SevenNet-l3i5 (machine-learned potential) predicts that La3Si2CO9F3 (Amm2) (remark: doubtful: the cell and its end members may not have kept one structure) has an alloy formation enthalpy from the P$\bar{6}$2m parent compounds LaCO$_{3}$F and LaSiO$_{3}$F of -0.385 meV per atom. DFT (r2SCAN) gives Se replacing O (Se$_{O}$) in tetragonal spinel Rh$_{2}$CuO$_{4}$ (1 out of 16) a near-Fermi-level density of states (DOS, window half-width ≈ 0.4 eV) of 0.659 states/eV per atom, a spin polarization near E$_{F}$ of -38.11 %, a total spin moment m$_{s}$ of the cell of 3.885 μ_B and a highest spin moment of any atom of 0.407 μ_B. DFT (r2SCAN) predicts that neutral antisite S on the Sn sublattice (S$_{Sn}$) (site 1 of 2) in monoclinic PtSn$_{2}$TiS$_{8}$ (P2/m) (24-atom supercell, elemental reference states) (remark: doubtful: it includes the strain energy of another functional's geometry) has a formation energy of 3.25 eV. hybrid DFT (HSE06) gives BaPdGeSi2 (I4mm) (remark: doubtful: it includes the strain energy of another functional's geometry) a ΔE$_{f}$ of -0.55 eV/atom. r2SCAN+rVV10 gives Bi replacing Ti (Bi$_{Ti}$) (site 2 of 3) in monoclinic CrTi$_{2}$N$_{3}$ (C2/m) (doped with 12.5% bismuth) (remark: doubtful) a near-Fermi-level density of states (DOS, window half-width ≈ 0.4 eV) of 0.371 states/eV per atom, a spin polarization near E$_{F}$ of -24.03 %, a total spin moment m$_{s}$ of the cell of 6.629 μ_B and a highest spin moment of any atom of 2.299 μ_B. r2SCAN+SOC predicts that a tetragonal Ga$_{2}$MoTi$_{3}$(110) slab (P4/mmm) (11.3 Å thick film) has a calculated energy band gap of 0.00 eV. DFT (PBEsol) gives the (110) surface of CoFe (Pm-3m) (5.9 Å film) a workfunction of 4.99 eV. PBEsol+DMFT gives orthorhombic GaMo$_{3}$B$_{3}$ (Imm2) a largest screened d-shell local moment in the paramagnetic phase of 0.094 μ_B, a highest instantaneous on-site magnetic moment of the d electrons of 1.727 μ_B and an effective mass enhancement of 1.087. HSEsol gives a β-TaNO(100) slab (4.9 Å thick film) a calculated lowest direct band-gap energy E$_{dir}$ of 2.217 eV. Experimentally, bulk TaNO (P21/c) has a smallest direct gap of 2.67 eV (powder, optical). DFT (r2SCAN) predicts that the (110) surface of Rb2NaCrF6 (Fm-3m) (5.9 Å film) has a surface formation energy of 0.53 J/m^2. TASK gives orthorhombic germanium oxide (Pna2$_{1}$) a calculated widest DOS gap near the Fermi level E$_{F}$ of 5.693 eV and a calculated HOMO-LUMO gap of 5.693 eV. When GeO2 (rutile, P42/mnm) is measured, the band gap is 4.68 eV. DFT (r2SCAN) gives a tetragonal nickel monotelluride(100) slab (I4/m) (4.5 Å thick film) a calculated energy band gap of 0.00 eV. rVV10 gives neutral antisite Se on the Te sublattice (Se$_{Te}$) in orthorhombic WTaSe$_{3}$Te (Imm2) (24-atom supercell, elemental reference states) a formation energy of -0.66 eV. r2SCAN+D3(BJ)-ATM gives rhombohedral SnPd$_{2}$Ti$_{2}$ (R$\bar{3}$m) a net spin moment of 0.42 μB/atom. hybrid DFT (HSE06) predicts that monoclinic Al$_{2}$AuAg$_{7}$Sb (Cm) has a ΔE$_{f}$ of -0.06 eV/atom. DFT (PBEsol) predicts that monoclinic Cd$_{2}$Na$_{2}$Rb$_{2}$Te$_{3}$Se (Pm) has a directional harmonic mean hole mass ⟨1/m$_{h}$*⟩⁻¹ of 0.438 mₑ and a max. Γ phonon freq. (computed cell) of 207.0 cm^-1. optB88-vdW predicts that an orthorhombic Mo$_{2}$W$_{3}$(010) slab (Fmmm) (4.5 Å thick film) has a near-Fermi-level density of states (DOS, window half-width ≈ 0.2 eV) of 0.997 states/eV per atom. hybrid DFT (HSE06) predicts that Sc3RuCoGa4 (P3) has a near-Fermi-level density of states (DOS, window half-width ≈ 0.4 eV) of 0.393 states/eV per atom. DFT (PBEsol) predicts that monoclinic ZrHf$_{2}$O (C2) has a mean atomic volume of 16.9 Å3/atom. r2SCAN+SOC predicts that the (10-10) surface of MgPd3Cu2 (P-3m1) (14.7 Å film) has a near-Fermi-level density of states (DOS, window half-width ≈ 0.2 eV) of 0.251 states/eV per atom. DFT-LDA gives Al substituting for Ga (12-fold site) in AgGa6 (P4/mmm) (1 in 24) a near-Fermi-level density of states (DOS, window half-width ≈ 0.4 eV) of 0.353 states/eV per atom. DFT (PBEsol) predicts that monoclinic Ni$_{2}$PtFe$_{2}$Mn (Pm) has a compression modulus of 182 GPa. DFT (PBEsol) predicts that Ag substituting for Mn in MnGaGe (P4/nmm) (1 in 8) (remark: doubtful) has a total spin moment m$_{s}$ of the cell of 11.39 μ_B. DFT (r2SCAN) predicts that tetragonal Ga$_{4}$ZnNi$_{3}$Y$_{2}$ (P$\bar{4}$m2) has a lattice parameter a of 4.037 angstrom and a c of 10.09 angstrom. DFT (PBEsol) gives Au replacing Cu (Au$_{Cu}$) in hexagonal CuNiSrSi (P$\bar{6}$m2) (1 out of 8) a ΔE$_{sub}$ of -0.20 eV. DFT (PBEsol) gives a tetragonal CaSrBa$_{2}$(110) slab (P4mm) (6.8 Å thick film) (remark: doubtful) a near-Fermi-level density of states (DOS, window half-width ≈ 0.2 eV) of 1.487 states/eV per atom. DFT (PBEsol) predicts that a film with its surfaces parallel to the (10$\bar{1}$0) planes of Al$_{3}$RuNb$_{2}$ (thickness ≈ 13 Å, indices referred to the ordered cell, Ge substituted for the outermost Al) has a calculated energy band gap of 0.00 eV. rev-vdW-DF2 predicts that the (001) surface of Hf2TaNbGe2 (Immm) (14.7 Å film) has a calculated energy band gap of 0.00 eV. r2SCAN+D3(BJ) gives a monoclinic Al$_{2}$InNAs$_{2}$(010) slab (Cm) (3.7 Å thick film) a surface formation energy of 0.65 J/m^2. DFT (r2SCAN) predicts that a neutral Mn vacancy in MnFe2Ni (P3m1) (36-atom cell) has a total spin moment m$_{s}$ of the cell of 88.21 μ_B and a highest spin moment of any atom of 3.732 μ_B. MGGAC gives Ru replacing Co (Ru$_{Co}$) in monoclinic Ni$_{3}$PdCo$_{2}$Fe$_{6}$ (P2/m) (1 out of 4) a near-Fermi-level density of states (DOS, window half-width ≈ 0.4 eV) of 0.757 states/eV per atom, a spin polarization near E$_{F}$ of -55.70 %, a total spin moment m$_{s}$ of the cell of 44.87 μ_B and a highest spin moment of any atom of 2.980 μ_B. vdW-DF-cx predicts that monoclinic In$_{4}$Au$_{4}$Cu$_{3}$Co (P2/m) (remark: doubtful: it includes the strain energy of another functional's geometry) has an alloy formation enthalpy from the Imma parent compounds CuAuIn and CoAuIn of -14.37 meV per atom.